DFT results

Task: estimate the PBEsol, harmonic result for Li$_2$NiRu$_3$Si$_2$ (P-4m2, No. 115).
Answer: lowest optical phonon at Γ (negative if imaginary) by PBEsol 117 cm⁻¹, highest phonon at Γ without the LO shift by PBEsol 550 cm⁻¹, lowest phonon among the waves that double the cell (negative if imaginary) by PBEsol 86 cm⁻¹, most imaginary phonon (negative, or 0 if there is none) by PBEsol 0 cm⁻¹, top of the phonon spectrum by PBEsol 551 cm⁻¹ and mean phonon frequency by PBEsol 287 cm⁻¹

Task: estimate the r²SCAN result for Mg3ZrN3F (Pm-3m).
Answer: density 4.30 g/cm³, energy above competing phases 13 meV/atom and cohesive energy 5.06 eV/atom

Task: estimate the r²SCAN+rVV10 result for potassium tetrasilicate wadeite.
Answer: computed band gap 5.56 eV

Task: estimate the r²SCAN result for Mg2GeS4 (Pnma).
Answer: computed least direct gap 2.92 eV

Task: estimate the r²SCAN result for K$_3$Ba$_3$AsP$_2$ (Imm2, No. 44).
Answer: electronic permittivity 5.50

Q: What does r²SCAN+rVV10 give for Na4AgPbBi2 (Pm)?
A: The highest plasma frequency is 3.29 eV and the ratio of the highest to the middle plasma frequency is 2.9.

Task: estimate the G0W0@r²SCAN result for hemimorphite (Zn$_4$Si$_2$O$_7$(OH)$_2$·H$_2$O).
Answer: least direct gap by G0W0 from r2SCAN 6.81 eV and excess of the least direct gap over the band gap by G0W0 from r2SCAN 0.26 eV

Q: What does r²SCAN, from the optical spectrum give for YTh$_2$Sb$_2$Te (P3m1, No. 156)?
A: The plasma energy of the free electrons is 4.29 eV.

Task: estimate the r²SCAN result for potassium iodate (R-3, No. 148).
Answer: volume 19.1 Å³/atom
As measured, KIO3 (P1) has a volume of 17.78 Å³/atom (diffraction).

Q: What does r²SCAN+rVV10 give for KAg$_2$P (Fddd, No. 70) (remark: without LO-TO splitting)?
A: The top optical phonon is 424 cm-1.

Q: What does r²SCAN+rVV10 give for LuAgTe$_2$ (I4$_1$/amd, No. 141)?
A: The energy of formation is -0.92 eV/atom.

Task: estimate the phonons alone in r²SCAN, at 300 K result for Li$_3$IrPd$_2$ (P-6m2, No. 187).
Answer: mean free path of electrons at 300 K in r2SCAN 23.6 nm